Zn3(BO3)2 (space group #58) | r²SCAN | volume: 9 Å³ per atom [lab value: Zn3(BO3)2 (Cc): volume 11.16 Å³/atom (diffraction)]
KMg2BiTe (space group Pnma), interstitial H | the study of a defect in HSE06 (with r²SCAN's lattice and size correction) | HSE06 donor charge transition level below the conduction band minimum: 0.86 eV | HSE06 defect acceptor level above the VBM: 0.42 eV | deepest defect energy level above the VBM or below the CBM, whichever is closer (DFT-HSE06): 0.42 eV | HSE06 formation energy of H_i⁺ at the VBM (H2 gas reference): 1.13 eV
TiBeSi (space group #194) | r²SCAN | crystallographic density Dx: 3.74 g/cc | energy above the convex hull of competing phases: 36 meV atom⁻¹ | E_coh per atom: 4.94 eV/atom | density of states at the Fermi level: 0.24 per eV per atom
K7LiPb8O12 (space group #1) | r²SCAN | ε_elec from r2SCAN: 4.59
CsBaAu2Al (space group #63) | r²SCAN | total magnetic moment per atom: 0.0 Bohr magnetons per atom
La2LuGa4AlO12 (space group Ibca) | r²SCAN | heat of formation: -2.9 eV/atom
Bi2MgSe4 (space group #91) | r²SCAN | crystallographic density Dx: 6.56 g/cc | energy above the convex hull of competing phases: 67 meV atom⁻¹ | E_coh per atom: 3.00 eV/atom
cubic K2Sn2O3 | r²SCAN+rVV10 | modulus of rigidity: 21 GPa | elastic modulus: 50 GPa